1. SrLa2O4 (Pnma): r2SCAN with the gap of HSE06, with independent particles optical constant k of the film at 193 nm 0.45, refractive index n of the film at 193 nm 2.61
2. cubic NaCu<sub>6</sub>ScO<sub>8</sub> (Pm-3): r2SCAN+U bulk modulus K 170 GPa
3. orthorhombic HgSnS (Pmn2<sub>1</sub>): hybrid DFT (HSE06) (remark: with spin-orbit coupling) ΔE vs. competing phases 44 meV/atom
4. triclinic mercury(II) tellurite (P-1): DFT (r2SCAN) heat of formation -0.82 eV/atom; vs measured: HgTeO3 (phase not stated): formation enthalpy -441.62 kJ/mol
5. TbCoGa5 (P4/mmm): Meep, on r2SCAN WGP ER (λ = 365 nm) 34.1 dB, wire grid polarizer transmission (365 nm) 69 %
6. hexagonal Rb<sub>3</sub>Mo<sub>2</sub>Br<sub>9</sub> (P6<sub>3</sub>/mmc): r2SCAN+U+rVV10 bulk modulus K 16 GPa
7. HP-LaPdSn: r2SCAN, for the best-conducting or the mean polarisation (remark: above a zero of ε1 at 0.41 eV that is too damped to count) energy of the first plasmon for the polarisation of highest conductivity or averaged over polarisations 12.95 eV
8. orthorhombic Sc<sub>5</sub>As<sub>4</sub>Te (Immm): derived from Eliashberg theory (on r2SCAN's linear response, with PBEsol's spin-orbit correction) thermodynamic critical magnetic field at 0 K 0 mT
9. orthorhombic Y<sub>4</sub>CuS<sub>3</sub> (Cmmm): hybrid DFT (HSE06) heat of formation -1.67 eV/atom
10. orthorhombic MnFeCo<sub>6</sub> (Amm2): DFT (r2SCAN) avg. imaginary dielectric constant from band-to-band transitions (800–2500 nm) 17.1, spectrally averaged (700–1350 nm) volume-normalised absorption of a small nanosphere in water 6.1 μm² per μm³, spectrally averaged (400–700 nm) volume-normalised absorption of a small nanosphere in water 13.6 μm² per μm³
11. Mn3CoSi (P213): DFT (r2SCAN) D<sub>calc</sub> 6.76 g/cm3, ΔE vs. competing phases 42 meV/atom, cohesive energy E<sub>c</sub> 4.10 eV/atom, density of states at the Fermi energy 0.50 per eV per atom
12. monoclinic Cd<sub>4</sub>GeSe<sub>6</sub> (Cc): DFT (r2SCAN) average volume per atom 27.1 A^3/atom; vs measured: volume 26.27 Å³/atom (293 K, diffraction)
13. Mg2Pd7Hg3 (I4/mmm): phonons alone in r2SCAN, at 300 K electron MFP at room temperature from r²SCAN 19.7 nm
14. orthorhombic NbRh<sub>2</sub> (Cmmm): DFT (r2SCAN) bulk modulus K 256 GPa
15. GdNbO4 (C2/c): DFT (r2SCAN) heat of formation -3.41 eV/atom
16. Sr2Ge3O8 (C2/m): the Bethe-Salpeter equation for an X-ray absorption spectrum (on r2SCAN's bands) (remark: at one of O's 3 sites) BSE-calculated cross-section σ at the first peak of the oxygen K-edge NEXAFS spectrum 1.41 Mb
17. LiSmMo2O8 (P1): hybrid DFT (HSE06) (remark: 4f levels left out) calculated minimum direct band gap 4.93 eV, calculated band-gap energy (incl. SOC) 4.89 eV
18. orthorhombic strontium orthoplumbate (Pbam): DFT (r2SCAN) phonon frequency with the largest IR intensity 254 1/cm, I<sub>IR</sub> of the most intense line 1464 km/mol per formula unit, summed intensity of all IR-active modes per unit volume 38.43 km/mol per Å³, relative contribution of the strongest band to the total infrared intensity 35 %, highest Γ-point phonon frequency without LO–TO splitting 533 1/cm
19. CuGePS (Pca21), temperature: 600, bands: hse06, carriers: electrons, doping: 19: strained cells' levels (r2SCAN, without spin-orbit coupling) electron DP constant 2.7 eV
20. trigonal Hg<sub>3</sub>SiS<sub>2</sub>F<sub>6</sub> (P-3m1): hybrid DFT (HSE06) calculated E<sub>gap</sub> 4.39 eV
21. rhombohedral RbScO<sub>2</sub> (R-3m): DFT (r2SCAN) κ<sub>L</sub> along the highest-κ direction at room temperature (r2SCAN, BTE) 9.80 W/(m K), r2SCAN isotope effect P = (κ<sub>pure</sub> − κ<sub>nat</sub>)/κ<sub>nat</sub> on the lattice thermal conductivity at room temperature 0.6 %
22. monoclinic SiTeS (P2<sub>1</sub>/c): r2SCAN+rVV10 Λ<sub>50</sub> at room temperature (phonon BTE, r2SCAN) 22.3 nm, Γ<sub>4ph</sub>/Γ<sub>total</sub> of heat-carrying phonons at room temperature (r2SCAN, BTE) 16.2 %, κ<sub>L</sub> along the highest-κ direction at room temperature (r2SCAN, BTE) 3.20 W/(m K)
23. orthorhombic Sc<sub>2</sub>TiPt<sub>3</sub> (Immm): DFT (r2SCAN) modulus of rigidity 53 GPa, modulus of elasticity in tension 143 GPa
24. Nd3AuO (Cmcm): DFT (r2SCAN) heat of formation -1.57 eV/atom